Simulation summary

At the SevenNet-l3i5 (machine-learned potential) level, the barium lead aluminum telluride BaPbAl₄Te₈ [#89] shows an enthalpy of formation of -0.68 eV atom⁻¹.
According to GW (G0W0 from PBE), the sodium bismuth sulfide NaBiS₂ [#166] has a theoretical minimum vertical band gap of 2.273 eV. Experiment gives NaBiS2 (alloy, Fm-3m) a band gap of 1.4 eV (nanostructure, optical absorption).
At the GGA-PBE level, the yttrium tungsten oxide Y₂WO₆ [#64] (at the lattice parameters of Bi₂WO₆) (remark: doubtful) shows a harmonic mean of the directional hole effective masses of 1.797 m0.
According to GGA-PBEsol, the scandium tantalum indium arsenide ScTaIn₂As₂ [#22] (+2.25% (001) biaxial strain) has a V/N of 19.5 Å³/atom.
According to GGA-PBEsol, MoAg [P-6m2] has a bulk modulus B of 193 GPa.
At the GGA-PBE level, hexagonal La2O3 [P-3m1] (-1% uniaxial strain along [0001]) (remark: doubtful) shows a harmonic mean of the directional hole effective masses of 1.984 m0.
According to MACE-MPA-0+D3(BJ) (machine-learned potential), HfZrTi2O8 [Pm] (+1% biaxial strain in the (001) plane) has an energy relative to the unstrained structure of 1.975 meV per atom and a mean biaxial stress (tension positive) of 2.746 GPa.
According to GGA-PBE, the potassium silver aluminum chloride K₂AgAlCl₆ [#225] has a polycrystalline shear modulus in the Voigt-Reuss-Hill approximation of 9.18 GPa, a VRH Young's modulus of 24.88 GPa, a stiffness matrix element C11 of 43.40 GPa, a stiffness matrix element C12 of 21.06 GPa and a stiffness matrix element C44 of 8.05 GPa.
At the PET-OMat-S (machine-learned potential) level, Ge4Si [Imma] (+3% biaxial strain in the (001) plane) shows an energy relative to the unstrained structure of 13.96 meV per atom and a mean biaxial stress (tension positive) of 3.081 GPa.
At the PBEsol+D3(BJ) level, the cadmium tin fluoride CdSnF₆ [#148] (+1.5% (0001) biaxial strain) shows a theoretical band gap of 3.75 eV.
At the PET-OMat-S (machine-learned potential) level, WMn [Pm-3m] (remark: not the ground state) shows a polycrystalline shear modulus in the Voigt-Reuss-Hill approximation of 44.85 GPa, a VRH Young's modulus of 126.6 GPa, an energy difference ΔE with respect to the Cmm2 phase of -27.75 meV per atom and a Hill-averaged Poisson ratio of 0.411.
At the LDA+U level, the barium calcium titanium oxide Ba₂CaTi₃O₉ [#164] (at the lattice parameters of Ba₂SrTi₃O₉) shows an effective mass of electrons of 0.62 m0.
At the PBE+D3(BJ) level, the zirconium tin sulfide ZrSnS₄ [#10] ([001] axis strained uniaxially by +2%) (remark: without LO-TO splitting) shows a maximum zone-center phonon frequency (no LO-TO splitting) of 323 1/cm.
According to GGA-PBE, the niobium oxide Nb₂O₅ [#55] has a V/N of 17.6 Å³/atom. In the lab, Nb2O5 (C2/c) shows a volume of 11.91 Å³/atom (diffraction).
At the DFT-LDA level, CuSbTe₂ [#160] (external pressure of 6 GPa) shows a density of states within about 0.2 eV of the Fermi energy of 0.515 states/eV per atom and a mean Fermi velocity ⟨vF⟩ of 7.063 10⁵ m/s.
At the RPBE level, MnAs₂O₆ [#162] shows a magnetic moment per atom of 0.56 Bohr magnetons per atom.
At the DFT-LDA level, WSeO₆ [#99] shows a density of 5.968 g/cc, an avg. NN distance rNN of 1.725 angstrom, an a of 5.073 angstrom, a lattice parameter c of 3.879 angstrom and an average distance from the Se site to its 5 nearest neighbors of 1.724 angstrom.
At the MACE-MPA-0 (machine-learned potential) level, Pb2SnTiO6 [I4/m] shows a V/N of 13.2 Å³/atom.
According to PBE+D3(BJ), SbVCl4I4 [Pmmm] (+3% shear strain between [100] and [001]) has an avg. NN distance rNN of 2.556 angstrom, a shortest I–X distance (X in the first shell) of 2.741 angstrom and a longest center-to-vertex distance in the I coordination polyhedron of 2.976 angstrom.
At the r²SCAN+rVV10 level, ZnSe [P63/mmc] shows an enthalpy of formation of -0.52 eV atom⁻¹. In experiments on ZnSe (F-43m), the formation enthalpy is -160 kJ/mol (298 K, thermochemical tables).
According to SevenNet-l3i5 (machine-learned potential), K₂OsCl₅Br [#107] has an enthalpy of formation of -1.17 eV atom⁻¹.
According to SCAN, the Cd-Al compound Cd₃Al [#187] (remark: doubtful: it includes the strain energy of another functional's geometry) has an enthalpy of formation of 0.10 eV atom⁻¹.
According to GGA-PBE, the hafnium zirconium sulfide HfZr₃S₈ [#111] (external pressure of 6 GPa) has an a of 6.163 angstrom, a lattice parameter c of 6.167 angstrom, a density of 5.023 g/cc, an avg. NN distance rNN of 2.513 angstrom, a shortest S–X distance (X in the first shell) of 2.436 angstrom and a longest center-to-vertex distance in the S coordination polyhedron of 2.572 angstrom.
According to PW91, BaSrF4 [R-3m] has an effective mass of electrons of 0.50 m0.
According to DFT-LDA, C [Fd-3m] has a V/N of 5.6 Å³/atom. As measured, it has a volume of 5.67 Å³/atom (313 K, diffraction).
At the GGA-PBEsol level, the strontium hafnium ruthenium silicide SrHfRu₄Si₄ [#12] (-0.8% (010) biaxial strain) shows an a of 10.22 angstrom, a length of lattice vector b of 4.157 angstrom, a lattice parameter c of 8.226 angstrom, a density of 8.120 g/cc, an avg. NN distance rNN of 2.465 angstrom and a shortest Hf–X distance (X in the first shell) of 3.057 angstrom.
At the SevenNet-l3i5+D3(BJ) (machine-learned potential) level, MgZn2O3 [Cm] (Cm order with 44% unlike pairs) shows a V/N of 12.1 Å³/atom.
At the GGA-PBEsol level, spinel CoCr₂O₄ [#227] (-2.4% (001) biaxial strain) shows a density of 5.374 g/cc, an avg. NN distance rNN of 1.952 angstrom, a shortest Co–X distance (X in the first shell) of 1.944 angstrom, a longest center-to-vertex distance in the Co coordination polyhedron of 1.944 angstrom and an out-of-plane strain normal to (001) of 2.818 %. When unstrained CoCr2O4 (cubic, Fd-3m) is measured, the density is 5.14 g/cm³.
At the GGA-PBEsol level, spinel CdGa₂O₄ (+0.5% (001) biaxial strain) (remark: without LO-TO splitting) shows a maximum zone-center phonon frequency (no LO-TO splitting) of 691 1/cm.
According to GGA-PBE, PbSi₇C₈ [#156] (remark: doubtful: it includes the strain energy of another functional's geometry) has an enthalpy of formation of 0.08 eV atom⁻¹.
At the GGA-PBEsol level, MoAs [I41md] (on the lattice of NbAs) shows a stiffness matrix element C13 of 98.19 GPa, a stiffness matrix element C33 of 197.1 GPa and a stiffness matrix element C44 of 76.17 GPa.
According to PET-OMAD-S (machine-learned potential), the Nb-Ta-Pt-Al compound Nb₃Ta₃PtAl [#146] (+0.75% (0001) biaxial strain) has a V/N of 17.1 Å³/atom.